Simulation summary

| compound | space group | case | experiment | theory | remark | result |
|---|---|---|---|---|---|---|
| W2NiB2(112) surface | #71 | - | - | RPBE | - | ΔE_O (RPBE) -1.05 eV |
| Nb3Zn3N | #227 | - | - | r2SCAN+rVV10 | - | bulk elastic modulus 190 GPa |
| Lu7Ni2Te2 | #44 | - | - | DFT (r2SCAN) | the magnetic order is undecided | magnetic moment 0.04 μ_B/atom |
| RbAg3Te2 | C2/m | - | - | r2SCAN+rVV10 | - | enthalpy of formation -0.45 eV/atom |
| 3R-MoSe2 | - | - | MoSe2 (R3m): optical gap 1.54 eV (nanostructure, 1 layer, photoluminescence) | QSGW | - | calculated band gap 1.35 eV |
| SrAg2GeSe4 | #23 | - | - | hybrid DFT (HSE06) | - | calculated smallest direct band-gap energy Eg,dir 0.98 eV; calculated energy gap including spin-orbit interaction 0.77 eV; ρ 5.51 g/cc; decomposition energy (negative if stable) -7 meV per atom |
| SrPdTl2(130) surface | #63 | - | - | DFT (r2SCAN) | - | surface energy γ 0.59 J m⁻² |
| Ba3Mo2O9 | #166 | - | - | hybrid DFT (HSE06) | - | enthalpy of formation -2.55 eV/atom |
| rutile SnO2 | #136 | point defect N_O | - | the study of a defect (r2SCAN, along one configuration coordinate) | - | total Huang-Rhys (HR) factor of the defect centre 16.6; room-temperature linewidth of the acceptor emission band 0.584 eV |
| Rb6PdGe2 | #166 | - | - | DFT-PBEsol | - | ρ 3.57 g/cc; density of states at the Fermi level 0.33 per eV per atom |
| zinc-blende GaSb | #216 | - | band gap 0.72 eV (sphalerite, at Γ), band gap 0.67 eV | QSGW with the vertex | - | Eg (QSGW with vertex corrections) 1.06 eV; lowest direct QP bandgap (QSGW incl. vertex correction) 1.06 eV |
| Bi2Te3 | #166 | - | smallest direct gap 0.18 eV, density 7.8587 g/cm³ (slightly Bi-rich) | HSE06+D3 | - | calculated smallest direct band-gap energy Eg,dir 0.63 eV; ρ 8.21 g/cc; decomposition energy (negative if stable) -59 meV per atom |
| ZnBe3Te4 | #121 | - | - | the study of doping limits (r2SCAN+rVV10, against HSE06's band edges) | - | p-type pinning level E_pin − E_VBM -0.85 eV; n-type Fermi-level limit below EC 0.83 eV |
| BaSeO3 | #11 | - | - | G0W0 with the Bethe-Salpeter equation (from r2SCAN) | - | calculated optical band gap (G0W0-BSE) 5.45 eV; lowest G₀W₀-BSE excitation energy at Q = 0 5.45 eV; calculated excitonic binding energy entering the optical bandgap 1.10 eV |
| Mg2O(SO4) | #12 | (101) surface | - | DFT (r2SCAN) | - | surface energy γ 0.65 J m⁻² |
| face-centered cubic Zr(110) surface | - | - | Zr (P63/mmc): work function 4.05 eV (photoelectric measurement) | DFT (r2SCAN) | - | vacuum work function 3.17 eV |
| Pb2WO5(11-1) surface | #12 | - | - | r2SCAN+rVV10 | - | ionization energy 5.64 eV |
| W15InB16 | #5 | - | - | DFT (r2SCAN) | - | enthalpy of formation -0.24 eV/atom |
| HfGe(211) surface | #71 | - | - | DFT (r2SCAN) | perhaps lowered by a distortion | surface energy γ 1.17 J m⁻² |
| Na8Tl7Ni8FeF48 | #149 | - | - | hybrid DFT (HSE06) | - | enthalpy of formation -2.34 eV/atom |
| BaSr2O3 | #164 | point defect S_i | - | r2SCAN, against HSE06's band edges | - | donor ionization energy 2.66 eV; acceptor ionisation energy (EA − EV) 2.93 eV; ionisation energy of the defect's deepest level with respect to the closer band edge 1.49 eV |
| MnNi5 | #65 | double counting: fixed, kelvin: 600 | - | r2SCAN+DMFT at 600 K with a fixed double counting | - | magnetic-ion PDOS normalized to the total DOS at the poorer DMFT gap edge (0 when the gap is absent or determined by a wide band) 0.00 % |
| Zn4Se3S | #121 | - | - | r2SCAN+rVV10 | - | ρ 5.09 g/cc; decomposition energy (negative if stable) 5 meV per atom; cohesive energy Ec 3.10 eV/atom |
| Be8Cd8Sn16BiP31(1-10) surface | #1 | - | - | DFT (r2SCAN) | - | surface energy γ 0.78 J m⁻² |